With DFT (PBEsol), we obtain for Ni2Sn3 [R-3c] a frequency of the lowest Γ-point optical mode (negative values denote imaginary frequencies) of 40.03 cm⁻¹. Calculations on Ag substituting for Ru (site 2 of 3) in Y4Ru3Rh [P4/mmm] (1 in 12) with HSE06 hybrid DFT yield a density of states within about 0.4 eV of the Fermi energy of 0.440 states/eV per atom. With PET-OMat-S (machine-learned potential), we obtain for a neutral Ag vacancy (site 2 of 2) in Ba2Ag2Se3 [P-1] (28-atom cell, from the pure elements) a formation energy of 0.38 eV. Calculations on AuAg2In [I-4m2] with r2SCAN meta-GGA yield a V/N of 18.3 A^3/atom. With DD-r2SCANH, we obtain for a nitrogen-on-sulfur substitution (site 2 of 2) in Al2S2ClBr [Cm] (1 in 12) (remark: doubtful) a computed largest Eg near the Fermi energy of 3.082 eV. With HSE06 hybrid DFT, we obtain for a (101)-oriented surface of Rb2TeCl6 [I4/m] (11.8 Å film) an ionization energy of 6.70 eV. Calculations on a neutral copper antisite on the nickel site (site 2 of 2) in PtNi2CuAl4 [Pmmm] (32-atom cell, from the pure elements) with DFT (PBEsol) yield a formation energy of 0.92 eV. Calculations on Zn substituting for In (site 1 of 2) in In2AlAs3 [P63mc] (1 in 16) with HSE06 hybrid DFT yield a computed largest Eg near the Fermi energy of 0.975 eV and a computed energy gap between occupied and unoccupied states of 0.000 eV. Calculations on In5S8 [I-4m2] with HSE06 hybrid DFT yield a density of states within about 0.4 eV of the Fermi energy of 0.648 states/eV per atom. With HSE06 hybrid DFT, we obtain for a (10-10)-oriented surface of MgCd2Se3 [P-3m1] (10.3 Å film) a surface energy per unit area of 0.67 J/m^2. With LAK, we obtain for a neutral vacant cadmium site (site 2 of 2) in Cd2HgS3 [P3m1] (24-atom cell) (remark: doubtful: the moment doesn't fit the electron count, so bands are partly filled on this k-mesh) a total magnetic moment per cell of 1.444 Bohr magnetons and a largest local spin magnetic moment μ_spin of 0.210 Bohr magnetons. Calculations on RbLaS2 [R-3m] with r2SCAN+D4 yield a computed bandgap energy of 3.00 eV. As measured, RbLaS2 (R-3m) has a band gap of 3.84 eV (doped, band edge in photoluminescence excitation). Calculations on Au substituting for In in Mg5Zn2In [Fmmm] (1 in 4) with r2SCAN+SOC yield a substitution energy E_sub of -1.30 eV. Calculations on CaW2B6 [Immm] with optB88-vdW yield a density of states within about 0.4 eV of the Fermi energy of 0.282 states/eV per atom. With HSE06+D3(BJ), we obtain for a 2D form of TaWReS6 [Cm] (2 layers) (remark: doubtful) an ionization energy of 5.72 eV. Calculations on Cu substituting for Si in akimotoite (MgSiO3) [R-3] (1 in 8) with HSE06 hybrid DFT yield a computed largest Eg near the Fermi energy of 5.209 eV, a computed energy gap between occupied and unoccupied states of 0.925 eV, a total magnetic moment per cell of 1 Bohr magnetons and a largest local spin magnetic moment μ_spin of 0.497 Bohr magnetons. When undoped MgSiO3 (enstatite, Pbca) is measured, the band gap is 8.8 eV (300 K, normal-incidence specular reflectance).